DFT results

trigonal ordered CuIn₀.₅Ga₀.₅O₂ [P3̄m1], 1 + 1 superlattice
functional: HSE06
computed energy gap: 1.7 eV

In2GaAsPSb [Pc], 2 + 2 superlattice
functional: PBEsol
ρ_calc: 5.321 g/cm³
⟨d_NN⟩: 2.536 angstrom
unit-cell edge length a: 10.51 angstrom
b lattice parameter: 8.516 angstrom
length of lattice vector c: 7.353 angstrom
lattice parameter β (conventional cell): 90.11 °

Bi2Te3, sheet
functional: HSE06
CBM depth below vacuum: 4.2 eV

rhombohedral PdCo [R3̄m], 1 + 1 superlattice
functional: PET-OMat-S (machine-learned potential)
mean atomic volume: 13 Å³/atom

GaSe, freestanding sheet
functional: PBE+D3(BJ)
unit-cell edge length a: 3.770 angstrom
⟨d_NN⟩: 2.461 angstrom
thickness d from the bottommost to the topmost atom: 4.809 angstrom

tetragonal ordered Mg₀.₅Cd₀.₅O [P4̄m2]
functional: PBEsol
bulk modulus B: 112 GPa

B₂CTe, freestanding sheet, two layers, turned 180°, B over B
functional: rev-vdW-DF2
remark: doubtful
E_vac − E_F: 3.1 eV

tetragonal In₂CuAgSe₄ [I4̄]
functional: AM05
mean atomic volume: 27 Å³/atom

CdCl₂, freestanding sheet, two layers, turned 180°, Cl over Cl
functional: SCAN
IP: 8.4 eV

hexagonal ordered W₀.₅Mo₀.₅SeS [P6̄m2], 2 + 2 superlattice
functional: SevenNet-0+D3(BJ) (machine-learned potential)
enthalpy of formation: -0.8 eV/atom

monoclinic TiVNbHfSi₈ [Cm], 1 + 1 superlattice
functional: r²SCAN
density of electronic states g(E) within roughly 0.4 eV on either side of the Fermi level: 0.414 states/eV per atom

monoclinic ordered PdSi₀.₅Ge₀.₅ [P2₁/c], 2 + 2 superlattice
functional: optB88-vdW
remark: doubtful: it includes the strain energy of another functional's geometry
enthalpy of formation: -0.4 eV/atom

Rh [Fm-3m]
functional: PBE
density of electronic states g(E) within roughly 0.4 eV on either side of the Fermi level: 1.439 states/eV per atom
direction-averaged ω_p: 9.861 eV
(ρλ)_avg over directions: 3.277 10⁻¹⁶ Ω m²
measured: plasma energy = 4.16 eV (from infrared Drude fit, optical); Rh (Fm-3m): product of resistivity and mean free path = 4.5 10⁻¹⁶ Ω m² (film, by Fuchs' model, Fuchs-Sondheimer fit of resistivity against thickness)

BN, freestanding sheet, two layers, parallel, N over N
functional: PBE+D2
computed direct gap E_g,dir: 3.959 eV

MgCu2Sn [P63/mmc]
functional: PBEsol
remark: doubtful: it includes the strain energy of another functional's geometry
enthalpy of formation: -0.1 eV/atom

monoclinic PdPt₃Ge₄ [Pm]
functional: PET-OMat-S (machine-learned potential)
isotropic shear modulus μ (Hill approximation): 45.50 GPa
modulus of elasticity (Hill average): 122.9 GPa
largest normal-mode wavenumber at the simulation cell's Brillouin-zone center: 236.5 cm^-1